At the r2SCAN+U level, TiTa2O6 in P42/mnm (no spin) shows a volume of 12 Å³/atom. According to DFT-r2SCAN, MnCoAs in F-43m has a volume of 14 Å³/atom. At the DFT-HSE06 level, ScAuTe2 in R3m shows a volume of 29 Å³/atom. According to r2SCAN+U, KNa2CaFe2P3O12 in C2/c has a volume of 12 Å³/atom. According to DFT-r2SCAN, AgLa3 in P4/mmm has a volume of 32 Å³/atom. At the DFT-r2SCAN level, yttrium aluminum garnet (Al5Y3O12) shows a volume of 11 Å³/atom. When it is measured, the volume is 10.83 Å³/atom (diffraction). At the DFT-r2SCAN level, PtAs2 in Pa-3 shows a volume of 18 Å³/atom. In experiments on PtAs2 (Pa-3), the volume is 17.70 Å³/atom (diffraction). According to DFT-PBEsol, HfNb3C4 in P-3m1 has a volume of 11 Å³/atom. According to r2SCAN+rVV10, Li3Ag3PbBr8 in R-3m has a volume of 24 Å³/atom. At the DFT-HSE06 level, TlBa2NbO6 in R-3 shows a volume of 15 Å³/atom. At the DFT-r2SCAN level, Al4Bi4SrBa7O24 in P-43m shows a volume of 13 Å³/atom. According to DFT-r2SCAN, Li2Cd3GeTe4S2 in P1 has a volume of 28 Å³/atom.